Simulation summary

orthorhombic Al8P7As (space group Pmm2), -1% axial strain in the [010] direction
functional: DFT (PBE)
electron effective mass m*: 0.32 m_0

cubic K2MoCl6 (space group Fm-3m), (111) plane strained biaxially by +2.25%
functional: SCAN
calculated energy gap: 0.00 eV

SnSeTe, atomically thin sheet
functional: DFT (r2SCAN)
in-plane ⟨Y2D⟩: 26.52 N/m

monoclinic SnWO5 (space group Pm)
functional: DFT (PBE)
electron effective mass m*: 0.60 m_0

tetragonal Cu3Al (space group P4/mmm)
functional: DFT (PBE)
N(E) within ~0.2 eV of EF: 0.306 states/eV per atom
avg. Fermi velocity vF: 10.07 10⁵ m/s

monoclinic Pb2GeSi (space group C2/m)
functional: LAK
volume per atom: 33.1 Å³/atom

CsPbI2Br perovskite (space group P4/mmm)
functional: SCAN
directionally averaged hole effective mass (harmonic mean): 0.147 m_0

open-framework Si (Si24) (space group Cmcm)
functional: DFT (LDA)
volume per atom: 21.5 Å³/atom
experiment: Si (Fd-3m): volume = 20.02 Å³/atom (diffraction)

orthorhombic LaHfNO2 (space group I212121)
functional: PW91
remark: doubtful: it includes the strain energy of another functional's geometry
formation enthalpy: -2.98 eV/atom

rhombohedral Ge4TeSe3 (space group R3m)
functional: DFT (PBE)
calculated minimum direct energy gap: 0.377 eV

tetragonal Mn3Fe3Sn2 (space group P4mm)
functional: PET-OMat-S (machine-learned potential)
volume per atom: 14.1 Å³/atom

orthorhombic ZrW (space group Cmmm)
functional: DFT (r2SCAN)
N(E) within ~0.2 eV of EF: 1.165 states/eV per atom
avg. Fermi velocity vF: 5.264 10⁵ m/s
polycrystalline shear modulus in the Voigt-Reuss-Hill approximation: 47.58 GPa
VRH Young's modulus: 130.8 GPa
polycrystalline Poisson's ratio ν (Hill average): 0.375
aggregate compressional wave velocity VP: 4.379 km s⁻¹

monoclinic GeSi11 (space group Cm), (001) plane strained biaxially by -2.4%
functional: DFT (PBEsol)
volume per atom: 19.7 Å³/atom

WVS2Se2 (space group P3m1), +2.4% biaxial strain in the (0001) plane, other dimensions held
functional: DFT (LDA)
N(E) within ~0.2 eV of EF: 0.441 states/eV per atom
spin polarisation near the Fermi level: -31.58 %
maximum site-projected spin moment: 0.508 Bohr magnetons

tetragonal BaFe2HfO6 (space group P4/mmm), in the BaAl2HfO6 lattice
functional: DFT (LDA)
N(E) within ~0.2 eV of EF: 0.506 states/eV per atom
spin polarisation near the Fermi level: -52.01 %
maximum site-projected spin moment: 1.800 Bohr magnetons

orthorhombic Ce2CoAgIn (space group Pmc21)
functional: DFT (PBE)
remark: doubtful
spin polarisation near the Fermi level: 11.64 %

body-centered cubic Al
functional: EAM (force field)
remark: doubtful: the cell is unstable against strain in DFT
elastic stiffness c11: 70.20 GPa
elastic stiffness c12: 72.54 GPa
elastic stiffness c44: 29.96 GPa

rhombohedral AgBiSbI (space group R3m)
functional: r2SCAN+D4
volume per atom: 31.5 Å³/atom

tetragonal Ga4Sn3Pb (space group I-42m)
functional: DFT (PBEsol)
a: 7.762 angstrom
unit-cell parameter c: 6.162 angstrom
density: 7.535 g/cm3
mean nearest-neighbour distance: 2.828 angstrom

Ti2TaHfSi4 (space group Pmmm), +2% biaxial strain in the (001) plane
functional: DFT (PBEsol)
calculated energy gap: 0.00 eV

tetragonal NiCu3 (space group I4/mmm)
functional: DFT (PBEsol)
N(E) within ~0.2 eV of EF: 0.445 states/eV per atom
avg. Fermi velocity vF: 5.655 10⁵ m/s
direction-averaged Drude plasma frequency: 6.193 eV
intraband plasma frequency ωp (E ∥ ab): 6.032 eV
intraband plasma energy for polarisation parallel to the c axis: 6.504 eV
orientationally averaged ρλ figure of merit: 8.102 10⁻¹⁶ Ω m²

coccinite (HgI2)
functional: GW (G0W0 from PBE)
calculated energy gap: 1.88 eV
experiment: band gap = 2.15 eV (298 K, direct)

cubic SrMn3V4O12 (space group Im-3)
functional: DFT (PBE)
N(E) within ~0.4 eV of EF: 0.420 states/eV per atom
spin polarisation near the Fermi level: 82.80 %
maximum site-projected spin moment: 3.952 Bohr magnetons

trigonal Cr5Te8 (space group P-3m1), (0001) plane strained biaxially by +2%
functional: DFT (PBE)
N(E) within ~0.4 eV of EF: 0.458 states/eV per atom
spin polarisation near the Fermi level: 65.02 %
maximum site-projected spin moment: 3.035 Bohr magnetons
E(ε) − E(0): 4.900 meV per atom
mean in-plane stress σ∥ (positive = tensile): 1.455 GPa